{"formula": "Al9CuAg2", "sg": "P4/mmm", "case": "+1.6% biaxial strain in the (001) plane", "xc": "PBEsol", "average volume per atom [Å3/atom]": 16.2}
{"formula": "MnTm4S7", "sg": "Cm", "xc": "PBE", "formation enthalpy [eV per atom]": -2.08}
{"formula": "4H-SiC", "case": "-0.5% uniaxial strain along [0001]", "xc": "GFN1-xTB (tight binding)", "computed lowest direct band-gap energy E_dir [eV]": 3.130, "experiment": "unstrained SiC (cubic, F-43m): smallest direct gap = 6.0 eV (300 K)"}
{"formula": "ReMo3S8", "sg": "P-6m2", "xc": "GFN1-xTB (tight binding)", "remark": "doubtful: it relaxed to a cell whose proportions differ from the given one's by over 8%", "average volume per atom [Å3/atom]": 17.8}
{"formula": "CoNiB", "sg": "Fmmm", "case": "-3.6% biaxial strain in the (100) plane", "xc": "PBEsol", "longest Ni bond length in the first coordination shell [angstrom]": 2.684, "(100) out-of-plane strain [%]": 3.554}
{"formula": "NiPdPtRu3", "sg": "Pmm2", "case": "+1% biaxial strain in the (001) plane", "xc": "LDA", "density of states within about 0.2 eV of the Fermi energy [states/eV per atom]": 1.534}
{"formula": "Sn2HgPb2Te5", "sg": "P4mm", "xc": "PET-OMAD-S (machine-learned potential)", "average volume per atom [Å3/atom]": 30.5}
{"formula": "SnPb", "sg": "P3m1", "case": "on the lattice of PbGe", "xc": "PBEsol", "density of states within about 0.2 eV of the Fermi energy [states/eV per atom]": 0.407}
{"formula": "Pd5CoFe2", "sg": "P4/mmm", "xc": "EAM (force field)", "C44 [GPa]": 88.34}
{"formula": "Al2NP", "sg": "P3m1", "xc": "PBE", "average volume per atom [Å3/atom]": 15.3}
{"formula": "rosiaite-type SrSb2O6", "xc": "LAK", "average volume per atom [Å3/atom]": 14.7, "experiment": "volume = 14.35 Å³/atom (294 K, diffraction)"}
{"formula": "GaZn2Mn3", "sg": "P4/mmm", "xc": "PBE", "computed band gap [eV]": 0.00}